How well do first-principles methods describe KC3O4N3 (C2/m)?

Volume: lab: 12.27 Å³/atom (93 K, diffraction) | calculated: r2SCAN 12.59 Å³/atom; r2SCAN+rVV10 11.89 Å³/atom